formula, space group, method, remark, result, measured
AlB2-type CaSi2, -, revPBE, -, mean atomic volume 20.9 Å^3/atom, CaSi2 (P-3m1): volume 22.25 Å³/atom (diffraction)
Se, #152, LDA, -, conduction-band effective mass 0.08 m_e, -
cubic perovskite CsMnF3, -, PBEsol, -, mean atomic volume 15.8 Å^3/atom, -
K4ZnP2, #166, PBE, doubtful, hole eff. mass (directional harmonic avg.) 2.516 m_e, -